According to MACE-MPA-0 (machine-learned potential), cubic perovskite SrNbO₃ (space group Pm3̄m) has a lowest optical phonon at the zone centre (negative if imaginary) of 58.82 cm⁻¹.
According to r²SCAN, Ge1 Pt3 Si3 Zr1 (space group Pm) (at 4 GPa) has a density of states within about 0.2 eV of the Fermi level of 0.393 states/eV per atom.
At the HSE06@PBE level, As2 Ga3 P1 (space group Cm) (-2.4% uniaxial strain along [001]) shows a computed smallest direct gap of 1.364 eV.
At the LDA level, C1 P1 V2 (space group P6₃/mmc) (on the lattice of Nb2CP) shows a computed band gap of 0.00 eV.
According to PBEsol, In2GaAlS6 (space group Cm) has a formation energy of -0.67 eV/atom.
At the PW91 level, Al2 Si2 Sr1 (space group P3̄m1) (+1% uniaxial strain along [0001]) shows a density of states within about 0.2 eV of the Fermi level of 0.126 states/eV per atom.
At the MACE-MPA-0 (machine-learned potential) level, MnHgS2 (space group P3m1) (remark: not the ground state) shows a bulk modulus of 47 GPa.
According to PET-MAD-S 1.6 (machine-learned potential), Al1 Ga2 N4 Y1 (space group I4̄m2) has a volume of 10.7 Å³/atom.
At the PBE level, As2 Pd2 Sr1 (space group I4/mmm) shows a volume of 20.4 Å³/atom.
At the SCAN level, Al3 As2 Sb1 (space group P3m1) shows a transverse speed of sound in a polycrystal of 3.187 km/s and an elastic Debye temperature of 360.9 K.
According to SevenNet-0 (machine-learned potential), Ga1 In1 Sb2 (space group Ima2) has a longitudinal speed of sound in a polycrystal of 3.174 km/s, a transverse speed of sound in a polycrystal of 1.558 km/s and an elastic Debye temperature of 162.0 K.
According to PET-OMAD-S (machine-learned potential), In2Ga2P3Sb (space group Cmm2) has a bulk modulus of 62 GPa.
According to RPBE, Al2 Mo1 (space group P3̄m1) (remark: without LO-TO splitting) has a highest zone-center phonon frequency of 397 cm-1.
According to PBEsol, O9 Pb3 Ti2 Zr1 (space group Pm) (+2.4% biaxial strain in the (001) plane) has a hole mass (harmonic mean over directions) of 0.572 m_e, an energy relative to the unstrained cell of 8.440 meV/atom and a mean in-plane stress, positive in tension of 4.455 GPa.
At the r2SCAN+D3(BJ) level, demicheleite-(I) (bismuth sulfide iodide) (-1.5% uniaxial strain along [100]) shows a volume of 30.8 Å³/atom. Experiment gives unstrained BiSI (Pnma) a volume of 29.62 Å³/atom (diffraction).
At the LAK level, Hf2 La1 Na1 O6 (space group I4̄2m) shows a computed smallest direct gap of 4.923 eV.
At the LDA (VWN) level, matlockite-type SrFBr (space group P4/nmm) (remark: doubtful) shows a hole mass (harmonic mean over directions) of 1.073 m_e.
At the PBEsol level, CsCl-type MgPd (space group Pm3̄m) shows a density of 6.979 g/cm³, a mean distance to the nearest neighbour of 2.724 Å, a lattice constant a of 3.145 Å and a mean distance from the Pd site to its 8 nearest neighbours of 2.724 Å. Experiment gives it a = 3.12 Å (diffraction).
According to PBEsol, Ge1 Hf1 O6 Zn2 (space group R3) has a mean electron effective mass of 0.30 m_e.
According to PBEsol, Cd3 Mn3 O8 (space group C2/m) (+1.5% uniaxial strain along [010]) has a longest distance from O to its first shell of neighbours of 2.271 Å and a mean transverse strain of -0.378 %.
At the LDA level, B2 HfCo (space group Pm3̄m) (at 4 GPa) (remark: not the ground state; doubtful) shows a largest spin moment on one atom of 0.000 μB.
According to PBEsol, Ba1 Hf2 O6 Sr1 (space group Imm2) (remark: doubtful) has a hole mass (harmonic mean over directions) of 2.314 m_e.
At the PBE level, Be4 Cd1 S1 Se4 (space group Imm2) (remark: doubtful) shows a mean electron effective mass of 0.50 m_e.
At the PBE level, Hf1 N8 Si5 (space group R3̄m) shows a computed band gap of 1.89 eV.
According to PET-OMat-S (machine-learned potential), palladium diphosphide (space group C2/c) (+0.5% biaxial strain in the (001) plane) has a volume of 17.2 Å³/atom.
According to WC, a sheet of BiSbS3 (remark: doubtful) has an ionization energy of 6.04 eV.
At the PBE level, Na2Bi2S3Se (space group Imm2) (-2.4% uniaxial strain along [010]) shows a volume of 24.4 Å³/atom.
According to r²SCAN, K1 Li1 S1 (space group P6₃/mmc) has a volume of 22.7 Å³/atom.
At the rVV10 level, Nb1 S4 Sn1 (space group P6̄m2) shows a formation energy of -0.66 eV/atom.
According to PET-OMat-S (machine-learned potential), sphalerite-type cadmium selenide (+0.75% biaxial strain in the (111) plane) has a lowest optical phonon at the zone centre (negative if imaginary) of 152.0 cm⁻¹.
According to PET-MAD-S 1.6 (machine-learned potential), Co1 Cu1 Sn2 (space group P3̄m1) (-0.5% biaxial strain in the (11-20) plane) has an energy relative to the unstrained cell of 0.388 meV/atom and a mean in-plane stress, positive in tension of -0.700 GPa.
According to GW (G0W0@PBE), lanthana (space group P3̄m1) has a computed band gap of 5.61 eV. In the lab, La2O3 (P-3m1) shows a band gap of 6.0 eV.